Computed values

Formula; Symmetry; Case; expt.; Theory; Remark; Result
ordered Hf₀.₅Ti₀.₅SSe; Cm; -; -; r²SCAN+rVV10; doubtful: the gap is so narrow that the bands may be inverted; hole mass (harmonic mean over directions) 0.233 m_e
MgLa2SnO6; R-3; on the lattice of MgLa2VO6; -; DFT-PBEsol; -; calculated band gap 4.67 eV
C₁₀H₁₀AuN₂S₈; P1̄; -; -; DFT (LDA); doubtful: it includes the strain energy of another functional's geometry; formation energy -0.05 eV/atom
Ti₃Co₄Pt; R3̄m; -; -; DFT-PBEsol; without LO-TO splitting; highest zone-center phonon 325 cm-1
RhSeSO₈; Cm; -; -; rev-vdW-DF2; -; "lattice constant a 9.019 Å; lattice constant b 7.207 Å; lattice constant c 4.698 Å; density 3.768 g/cm³; mean distance to the nearest neighbour 1.626 Å; β of the conventional cell 99.25 °"
GdCoPb5; P4/mmm; on the lattice of GdCoIn5; -; DFT-r2SCAN; -; "density of states within about 0.2 eV of the Fermi level 0.392 states/eV per atom; spin polarisation near the Fermi level 10.92 %; largest spin moment on one atom 6.798 μB"
Ti₄B₃C; Pm3̄m; -; -; BLYP; -; density of states within about 0.2 eV of the Fermi level 0.522 states/eV per atom
C₂₄H₁₈N₆; P1̄; (010) biaxial strain, ε = +1.2%; unstrained C24H18N6 (P-1): volume = 10.20 Å³/atom (298 K, diffraction); HSE06+D3; -; volume 10.1 Å³/atom